First-principles data

In the lab, VSi2 (P6422) shows a volume of 12.82 Å³/atom (diffraction). Calculations on C40 vanadium disilicide with CHGNet 0.3.0 (machine-learned potential) yield an atomic volume of 12.7 A^3/atom. In the lab, Zn0.75Mg0.25S (alloy, P63mc) shows a band gap of 3.95 eV (film, 300 K, optical transmission). Calculations on MgZn3S4 (P-43m) with HSE06 yield a calculated band-gap energy of 3.46 eV. With PBE+D3(BJ), we obtain for HfZrS4 (C2/m) a directional harmonic mean hole mass ⟨1/mh*⟩⁻¹ of 0.642 m_0. Calculations on a (11-20)-oriented TaMoCN surface (P-6m2, #187) (9.0 Å film) with PBE yield a work function φ of 3.20 eV. With PET-MAD-S 1.6+D3(BJ) (machine-learned potential), we obtain for a (101)-oriented bct carbon surface (I4/mmm, #139) (10.8 Å film, hydrogen-capped) a surface formation energy with respect to the bulk and H2 molecules of -0.398 J/m^2. With PBEsol, we obtain for a (11-20)-oriented TaInSe2 surface (P-6m2, #187) (6.8 Å film) an average nearest-neighbour interatomic distance of 2.618 Å, a height difference between the highest and lowest nuclei in the film of 5.331 Å and a minimum interatomic distance of 2.457 Å. Measurements on Ni2MnSn (Fm-3m) find a saturation moment per atom of 1 μB (L2_1 Heusler, 3 K, SQUID M(H) extrapolated from 7 T). With PBE, we obtain for Heusler Ni2MnSn (Fm-3m, #225) a net magnetization of 1.01 μB/atom. With PBEsol, we obtain for Hf4C3N (Pm-3m) a density of states N(E) averaged over approximately EF ± 0.4 eV of 0.189 states/eV per atom.